DFT-PBEsol gives BeCdSe2 [I-42d] a direction-averaged hole mass mh (harmonic mean) of 0.353 mₑ, a Hill-averaged shear modulus GH of 29.01 GPa, a polycrystalline Young's modulus (Hill) of 75.63 GPa, an elastic stiffness coefficient c11 of 95.41 GPa, an elastic stiffness coefficient c12 of 52.84 GPa and an elastic stiffness coefficient c13 of 51.02 GPa. DFT-PBEsol predicts that Sn2SiGe2 [Cm] has an atomic volume of 26.6 A^3/atom. DFT-HSE06 gives MgCdSn2As4 [I-4] an atomic volume of 28.0 A^3/atom. MACE-MPA-0+D3(BJ) (machine-learned potential) predicts that Ba₂GeSiN₄ [I4̄] has an atomic volume of 15.0 A^3/atom. PET-OMat-S (machine-learned potential) gives Zr₂Ti₂GeSi [P4mm] (remark: without LO-TO splitting) a highest phonon wavenumber at q = 0 (without LO–TO splitting) of 325 1/cm. DFT-r2SCAN predicts that Ti₃Co₂Ni₃ [P6̄2m] has a calculated density of 7.245 g/cc, an average nearest-neighbour interatomic distance of 2.426 Å, a cell length a of 6.339 Å, a length of lattice vector c of 2.882 Å and an average nearest-neighbor distance at the 12-coordinate Ni site of 2.655 Å. DFT-r2SCAN predicts that HfS2 [Pca21] has a min. optical phonon freq. at Γ (imag. as negative) of 70.78 1/cm. DFT-r2SCAN gives Ti₃Ge₄Si₂ [C222] an electron-phonon mass enhancement parameter λ of 0.373 and an electron mean free path at room temperature of 7.644 nm. As measured, unstrained LuCuSi (P63/mmc) has a volume of 17.33 Å³/atom (diffraction). DFT-HSE06 gives LuCuSi [P6₃mc] (+2% biaxial strain in the (0001) plane) an atomic volume of 17.8 A^3/atom. DFT-PBEsol gives MnAg₂ [P4/nmm] (on the lattice of TiAg2) an average DOS within approximately ±0.2 eV of the Fermi level of 0.445 states/eV per atom, a spin polarization near the Fermi level of -1.43 % and a highest spin magnetic moment among all atomic sites of 3.397 μ_B. PBEsol+DMFT predicts that CoW [Pm-3m] (on the lattice of CoFe) has a largest local d moment surviving at long times in the paramagnet of 0.387 μ_B, a maximum short-time (τ = 0) d-shell moment of 1.461 μ_B and a quasiparticle mass enhancement of 1.384. DFT-HSE06 gives Ba₂CaPbSe₄ [P2/m] (remark: doubtful) a direction-averaged hole mass mh (harmonic mean) of 0.587 mₑ.